Crystal; Space group; Case; Functional; Remark; Result; experimental value
TaV3Co4Si4; Pm; -; LDA; doubtful: it includes the strain energy of another functional's geometry; E_form -0.7 eV/atom; -
RnF3; P21/c; cell parameters taken from XeF3; rVV10; doubtful; harmonic average of the effective mass of holes over crystal directions 4.177 m0; -
SrCu2NiF8; P2/m; -; r2SCAN; "not the ground state; doubtful: it includes the strain energy of another functional's geometry"; E_form -2.4 eV/atom; -
Ce5P4S; Immm; -; PET-OMat-S (machine-learned potential); -; volume 24 Å³ per atom; -
Co5Ni; Cmmm; -; PBEsol+DMFT; -; "largest long-lived d-shell local moment in the paramagnetic state 0.954 μB; largest instantaneous d-shell magnetic moment 1.664 μB; quasi-particle mass in units of the bare band mass 2.485"; -
LaMnSb2; P4/nmm; -; r2SCAN; -; "DOS within ~0.2 eV of EF 0.708 states/eV per atom; maximum spin magnetic moment on a single atom 4.146 μB"; -
CdGePSb; I212121; cell parameters taken from CdGePAs; PBEsol; doubtful: the gap is so narrow that the bands may be inverted; electron effective mass m* 0.05 m0; -
ScTi4Mg5; P4/mmm; -; r2SCAN; -; "DOS within ~0.2 eV of EF 0.767 states/eV per atom; spin polarisation near the Fermi level 2.96 %; maximum spin magnetic moment on a single atom 0.741 μB"; -
MoSi2-type Ti2Pd; I4/mmm; applied [100]–[001] shear of +2.25%; LDA; -; "DOS within ~0.2 eV of EF 0.665 states/eV per atom; Fermi-surface average of vF 3.998 10⁵ m/s"; -
In5N4P; I-4m2; -; MACE-MPA-0 (machine-learned potential); -; "VRH shear modulus G 32.37 GPa; Young's modulus (Voigt–Reuss–Hill average) 87.34 GPa; C11 155.2 GPa; C12 50.23 GPa; C13 84.01 GPa; C33 120.3 GPa"; -
KBaSb; P-62m; -; N12; -; "harmonic average of the effective mass of holes over crystal directions 0.184 m0; VRH shear modulus G 11.94 GPa; Young's modulus (Voigt–Reuss–Hill average) 30.14 GPa; C11 34.82 GPa; C12 14.56 GPa"; -
InB7P6As2; P3m1; (0001) plane strained biaxially by +1.6%; HSE06+D3(BJ); -; DOS within ~0.4 eV of EF 0.073 states/eV per atom; -
TiRu5Al4; P4/mmm; 2.5 GPa; HSE06; -; calculated band gap 0.0 eV; -
Cd4Mn6TeS3Se6; Pm; ↑↓↑↓ spin stacking of (010) planes; PBEsol; -; "maximum spin magnetic moment on a single atom 3.926 μB; E − EFM (FM-initialized reference) -201.2 meV per Mn atom"; -
Fe2ZnSi; P4/mmm; uniaxial strain ∥ [001]: +4.5%, transverse dimensions constant; PBEsol; -; net spin moment 0.4 μB/atom; -
Ga7P2As4Sb; R3m; at 4 GPa; HSE06; -; calculated band gap 0.7 eV; -
PbBi2Ta2O9; I4/mmm; -; PBEsol; doubtful: the cell is unstable against strain in DFT; "C11 355.7 GPa; C12 75.41 GPa; C13 83.59 GPa; C33 136.0 GPa; C44 -353.8 GPa"; -
LiYO2; P4/nmm; cell parameters taken from LiBiO2; MGGAC; doubtful; harmonic average of the effective mass of holes over crystal directions 3.237 m0; -
Cd2LuSbO6; C2/m; -; PBEsol+D3; doubtful; harmonic average of the effective mass of holes over crystal directions 2.291 m0; -
Nb2MoRu4Ag; P4/mmm; -2% biaxial strain in the (001) plane; r2SCAN; -; perpendicular strain ε⊥ along the (001) normal 3.866 %; -
AlGaB4; Fmm2; -; PBEsol; -; E_form 0.1 eV/atom; -
ScPd2Ga4; R-3m; -1% uniaxial deformation along [11-20]; PET-OMAD-S (machine-learned potential); -; volume 16 Å³ per atom; -
C18H10Cl2O2S2; P-1; at 2 GPa; HSE06+D3; -; calculated direct gap Eg,dir 1.954 eV; C18H10Cl2O2S2 (P-1) at ambient pressure: optical gap 2.08 eV (295 K, optical spectroscopy)
L21 MnCo2Si; -; -; r2SCAN; -; elastic Debye temperature θD 612.0 K; Debye temperature 520 K (calorimetric, low-temperature specific heat)
HfSnPt2S8; C2/m; -; r2SCAN; -; volume 22 Å³ per atom; -
ZnPo; Fm-3m; -; LDA; without LO-TO splitting; ω_max(Γ) 105 cm-1; -
Mg2Ta2O7; Fd-3m; -; DD-RSH-CAM; -; calculated band gap 5.2 eV; -
BeMg3S2Se2; R3m; (10-10) biaxial strain, ε∥ = -2.25%, ε⊥ = 0; HSE06; doubtful; electron effective mass m* 0.41 m0; -
orthorhombic-I ZrO2; Pbca; (001) plane strained biaxially by +0.8%; r2SCAN; -; "distance from oxygen to the furthest atom in its first coordination sphere 2.240 Å; perpendicular strain ε⊥ along the (001) normal -0.552 %"; -
Sb3Te3O; P63/m; cell parameters taken from Sb3Se3O; PBEsol; -; calculated band gap 0.0 eV; -
ScZrP2; R-3m; +2.4% uniaxial deformation along [0001]; SG4; -; calculated band gap 0.0 eV; -
Sn2Ta2O7; C2/m; (001) plane strained biaxially by +1%; r2SCAN; -; electron effective mass m* 1.08 m0; -